MgAlO(BO₃) in Pnma, orthorhombic; r²SCAN; volume 8.9 Å³ per atom [experimental value: volume = 8.66 Å³/atom (diffraction)]
Zr₃O₂ in R3̄c, rhombohedral; r²SCAN; ρ 7.06 g/cm3; decomposition energy (negative if stable) 64 meV/atom; cohesive energy per atom 6.84 eV atom⁻¹; density of states at the Fermi level 0.16 per eV per atom
Sc₂GeSe in P6₃/mmc, hexagonal; r²SCAN; bulk modulus 81 GPa
rutile GeO2 in P42/mnm; r²SCAN+rVV10; ρ 6.26 g/cm3; decomposition energy (negative if stable) -526 meV/atom; cohesive energy per atom 5.16 eV atom⁻¹ [experimental value: density = 6.28 g/cm³ (tetragonal, single crystal), cohesive energy = 4.9919 eV per atom (tetragonal, 0 K)]
CaRe₈Ru₄₇ in P6̄m2, hexagonal; r²SCAN; volume 13.8 Å³ per atom
Sr₂LaV₂O₇ in I4/mmm, tetragonal; r²SCAN; bulk modulus 166 GPa
hafnium pyrovanadate in Pa3̄, cubic; r²SCAN; modulus of rigidity (G) 34 GPa; modulus of elasticity 89 GPa [experimental value: HfV2O7 (Pa-3): Young's modulus = 73 GPa (film, nanoindentation)]
Li₃La₃RuPd₂ in P6̄2m, hexagonal; BEEF-vdW; magnetic moment per atom 0.00 μB per atom